Calculated properties

Within B3LYP, Zn2MoO7Se (space group P2_1, #4) (remark: it relaxed far from the starting structure) is found to have an energy of formation of -1.6 eV per atom.

Ca2N (space group R-3m, #166) was studied in BLYP, where its energy of formation equals -0.8 eV per atom.

Within BLYP, Cs2Sb (space group Pnma) is found to have an energy of formation of -0.4 eV per atom.

FeErO3 (space group Pnma, #62) was studied in PBE0, where its energy of formation equals -2.8 eV per atom. When it is measured, the formation enthalpy is -1397 kJ/mol (compiled experimental thermochemistry).

Fe4O5 (space group Cmcm, #63) was studied in BLYP, where its energy of formation equals -1.2 eV per atom.

Within rev-vdW-DF2, alpha-InCl (space group P2_13, #198) is found to have an energy of formation of -1.0 eV per atom. Measurements on InCl (P213) find a formation enthalpy of -186.2 kJ/mol (298.15 K).

NiYGe3 (space group Cmmm, #65) was studied in vdW-DF-cx, where its energy of formation equals -0.7 eV per atom.

ThSi2-type USi2 was studied in r²SCAN0, where its energy of formation equals -0.8 eV per atom. When it is measured, the formation enthalpy is -128.1 kJ/mol (tellurium reaction calorimetry).

Within BEEF-vdW, wolframite-type WFeO4 is found to have an energy of formation of -1.8 eV per atom. When it is measured, the formation enthalpy is -276 kcal/mol (298 K).

ZrS3 (space group P2_1/m, #11) was studied in RPBE, where its energy of formation equals -1.2 eV per atom. Experiment gives ZrS3 (P21/m) a formation enthalpy of -619.8 kJ/mol (powder, assessed value from Chemical Thermodynamics of Zirconium).

C15 Laves phase Ir2Ce was studied in HSE06, where its energy of formation equals -0.8 eV per atom.

Pd2ZrGa (space group Fm-3m) was studied in BEEF-vdW, where its energy of formation equals -0.7 eV per atom.

RbBO2 (space group R-3c, #167) was studied in optB88-vdW, where its energy of formation equals -2.5 eV per atom. Measurements on it find a formation enthalpy of -971 kJ/mol (298 K).

Within PBEsol, ICl (space group P21/c) is found to have an energy of formation of -0.2 eV per atom. Experiment gives it a formation enthalpy of -8.03 kcal/mol (298 K).

D024 Ni3Ti was studied in RPBE, where its energy of formation equals -0.5 eV per atom. Measurements on Ni3Ti (P63/mmc) find a formation enthalpy of -0.4374 eV/atom (298 K, direct synthesis calorimetry).

xenotime ErPO4 was studied in revPBE+D3, where its energy of formation equals -3.0 eV per atom. When it is measured, the formation enthalpy is -1985 kJ/mol (powder, 298 K, oxide-melt drop solution calorimetry).

Mg3Al2Si3O12 (space group Ia-3d) was studied in r2SCAN, where its energy of formation equals -3.1 eV per atom. In the lab, it shows a formation enthalpy of -6285 kJ/mol (pyrope, 298.15 K).

FeTbO3 (space group Pnma, #62) was studied in PBEsol, where its energy of formation equals -2.5 eV per atom. When it is measured, the formation enthalpy is -1384 kJ/mol (compiled experimental thermochemistry).

Within PBEsol, Pb2Nb2O15Se4 (space group C2/c, #15) is found to have an energy of formation of -1.5 eV per atom.

Within PBE0, SnBaS2 (space group P2_1/c, #14) is found to have an energy of formation of -1.4 eV per atom.

Li2B4O7 (space group I4_1cd, #110) was studied in PBE, where its energy of formation equals -2.4 eV per atom. As measured, Li2B4O7 (I41cd) has a formation enthalpy of -3374.4 kJ/mol (tetragonal, 298 K).

Within B3LYP, A15 PbNb3 is found to have an energy of formation of 0.1 eV per atom. As measured, it has a formation enthalpy of -41.6 kJ/mol (high-temperature direct synthesis calorimetry).

B2 IrLu (space group Pm-3m, #221) was studied in MS2, where its energy of formation equals -0.8 eV per atom. In experiments on it, the formation enthalpy is -171 kJ/mol (298 K, high temperature calorimetry).

Within PBE, BaTm2CuO5 (space group Pnma) is found to have an energy of formation of -2.7 eV per atom.